According to PET-MAD-S 1.6 (machine-learned potential), Ba2Ag2SeTeF2 [P4mm, #99] has an enthalpy of formation of -2.27 eV/atom.
According to DFT-HSE06, Au2InO4 [I41/a] (on the lattice of Cu2InO4) has a calculated E_gap of 0.00 eV.
According to DFT-PBEsol, TiNbRu3Ga [Amm2, #38] (under uniaxial strain of -1.5% in the [001] direction) has a frequency of the lowest Γ-point optical mode (negative values denote imaginary frequencies) of 127.9 cm⁻¹.
At the DFT-PBEsol level, GaAl2As3 [C222, #21] (remark: doubtful) shows a total (electronic + ionic) dielectric constant of 12.8.
According to DFT-PBEsol, Be2Zn3Se4Te [R3m, #160] has a volume per atom of 21.2 Å3/atom.
At the DFT-PBEsol level, NaSc2BiO6 [R3] (remark: without LO-TO splitting) shows a highest-frequency Γ mode without LO–TO splitting of 647 cm⁻¹.
At the r2SCAN+SOC level, LiCu2SbS4 [I-42m, #121] shows a CBM effective mass of 0.15 m_e.
At the PET-OMat-S (machine-learned potential) level, Ni2CuAl2 [P3m1, #156] shows an elastic stiffness coefficient c44 of 40.31 GPa, a Poisson's ratio ν_H in the Hill approximation of 0.331, a longitudinal wave velocity of the polycrystalline aggregate of 5.883 km/s, a transverse sound velocity v_t of the polycrystalline aggregate of 2.960 km/s and a Debye temperature derived from elastic moduli of 416.5 K.
According to DFT-PBEsol, Ag2PdS2 [Cmc21] (on the lattice of Na2PdS2) has a calculated E_gap of 0.00 eV.
At the BLYP level, TiVInC [P-6m2, #187] shows a volume per atom of 15.0 Å3/atom.
At the DFT-r2SCAN level, GaBP2 [P-4m2, #115] shows an enthalpy of formation of -0.27 eV/atom.
In experiments on RuAl (Pm-3m), the volume is 13.39 Å³/atom (diffraction). At the PET-MAD-S 1.6 (machine-learned potential) level, B2 RuAl [Pm-3m, #221] shows a volume per atom of 13.2 Å3/atom.